{"compound": "Mg3Zn2O5", "space_group": "R-3m", "method": "AM05", "computed smallest direct gap [eV]": 2.422}
{"compound": "HfSi₄C₅", "space_group": "R3m", "method": "GFN1-xTB (tight binding)", "computed smallest direct gap [eV]": 1.382}
{"compound": "Bi₂SeTe₂", "system": "isolated sheet", "method": "r2SCAN", "computed smallest direct gap [eV]": 1.440}
{"compound": "Al₄SeS₃", "space_group": "Pm", "method": "PBE+SOC", "computed smallest direct gap [eV]": 1.939}
{"compound": "B2 TlCl", "method": "PBE", "computed smallest direct gap [eV]": 2.193, "lab value": "smallest direct gap = 3.42 eV"}
{"compound": "wurtzite GaN", "space_group": "P63mc", "method": "SCAN", "computed smallest direct gap [eV]": 2.237, "lab value": "band gap = 3.39 eV (300 K)"}
{"compound": "Mg2TiGeO6", "space_group": "R3", "method": "HSE06", "computed smallest direct gap [eV]": 5.144}
{"compound": "AlIn₄Sb₅", "space_group": "R3m", "method": "rSCAN", "remark": "doubtful: the gap is so narrow that the bands may be crossed or inverted", "computed smallest direct gap [eV]": 0.068}
{"compound": "Janus SnSSe", "system": "+0.5% equibiaxial strain in (0001)", "method": "GW (G0W0 from PBE)", "computed smallest direct gap [eV]": 1.663}
{"compound": "ZnGaAlSe4", "space_group": "I-4", "system": "at 0.5 GPa", "method": "HSE06@PBE", "computed smallest direct gap [eV]": 2.924}
{"compound": "GaAlN2", "space_group": "P3m1", "method": "HSE06", "computed smallest direct gap [eV]": 4.128}
{"compound": "SnBaNCl", "space_group": "R3m", "method": "PBE+D3(BJ)", "computed smallest direct gap [eV]": 1.640}
{"compound": "AlGa₂BAs₄", "space_group": "Pm", "method": "PBEsol+D3(BJ)", "remark": "doubtful: the gap is so narrow that the bands may be crossed or inverted", "computed smallest direct gap [eV]": 0.101}
{"compound": "rocksalt SrS", "system": "uniaxial strain ∥ [001]: +3%, transverse dimensions constant", "method": "HSE03", "computed smallest direct gap [eV]": 3.773, "lab value": "unstrained SrS (NaCl type, Fm-3m): smallest direct gap = 4.83 eV (single crystal, 2 K, direct gap at X point)"}
{"compound": "AlScYN₃", "space_group": "Imm2", "system": "+3.6% equibiaxial strain in (001)", "method": "r2SCAN", "computed smallest direct gap [eV]": 1.850}
{"compound": "SnK₂GeCl₆", "space_group": "Pm", "system": "-1.5% equibiaxial strain in (100)", "method": "HSE06@PBE", "computed smallest direct gap [eV]": 3.998}
{"compound": "AlGa₂N₃", "space_group": "P3m1", "system": "+0.8% strain applied along the [0001] axis", "method": "r2SCAN", "computed smallest direct gap [eV]": 2.900, "lab value": "AlGa2N3 (alloy, P63mc): band gap = 4.09 eV (film, photoluminescence peak)"}
{"compound": "ScLaO₃", "space_group": "P3m1", "system": "under 16 GPa", "method": "GW (G0W0 from PBE)", "computed smallest direct gap [eV]": 5.719, "lab value": "ScLaO3 (Pnma) at ambient pressure: band gap = 6.0 eV (onset of optical conductivity)"}
{"compound": "wurtzite AlN", "method": "PBEsol", "computed smallest direct gap [eV]": 4.076, "lab value": "band gap = 6.28 eV (wurtzite, 300 K)"}
{"compound": "AgBr", "space_group": "F-43m", "system": "+1.5% (001) biaxial strain, out-of-plane dimension fixed", "method": "HSE06@PBE", "computed smallest direct gap [eV]": 2.443, "lab value": "unstrained AgBr (phase not stated): smallest direct gap = 4.44 eV (4.2 K, exciton peak plus binding energy, optical absorption)"}
{"compound": "TiSn2S4Se2", "space_group": "P3m1", "system": "+2.25% shear strain between [1-100] and [0001]", "method": "rev-vdW-DF2", "remark": "doubtful: the gap is so narrow that the bands may be crossed or inverted", "computed smallest direct gap [eV]": 0.290}
{"compound": "Ti₂CaSrO₆", "space_group": "I-42m", "system": "under 4 GPa", "method": "PBE", "computed smallest direct gap [eV]": 2.348}
{"compound": "1T-HfSe₂", "space_group": "P-3m1", "system": "under +3% shear between [11-20] and [0001]", "method": "PBE+D3(BJ)", "computed smallest direct gap [eV]": 1.309, "lab value": "unstrained HfSe2 (1T, P-3m1): smallest direct gap = 2.02 eV (reflectivity)"}
{"compound": "Bi₂O₂Se", "space_group": "I4/mmm", "system": "under 3 GPa", "method": "LDA", "computed smallest direct gap [eV]": 1.367}
{"compound": "TiSnS2Se2", "space_group": "Cm", "method": "SCAN", "remark": "doubtful: the gap is so narrow that the bands may be crossed or inverted", "computed smallest direct gap [eV]": 0.144}
{"compound": "HfGeTe₄", "space_group": "Cmc2₁", "method": "HSE06@PBE", "computed smallest direct gap [eV]": 0.669}
{"compound": "SnGeO₄", "space_group": "P2/c", "method": "HSE06@PBE", "computed smallest direct gap [eV]": 2.877}
{"compound": "TiZrSr₂O₆", "space_group": "P4mm", "method": "HSE03", "computed smallest direct gap [eV]": 3.626}
{"compound": "SnMgN₂", "space_group": "R3m", "method": "HSEsol", "computed smallest direct gap [eV]": 0.665, "lab value": "SnMgN2 (alloy, Fm-3m): band gap = 2.3 eV"}
{"compound": "SnZr₂GeO₈", "space_group": "I-42m", "method": "PBE", "computed smallest direct gap [eV]": 2.445}
{"compound": "4H-SiC", "method": "PBE", "computed smallest direct gap [eV]": 3.344, "lab value": "SiC (cubic, F-43m): smallest direct gap = 6.0 eV (300 K)"}
{"compound": "ZrHfSiGeTe₈", "system": "isolated sheet, uniaxial strain ε_xx = +2%, x ∥ shortest lattice vector", "method": "HSE06@PBE", "computed smallest direct gap [eV]": 1.355}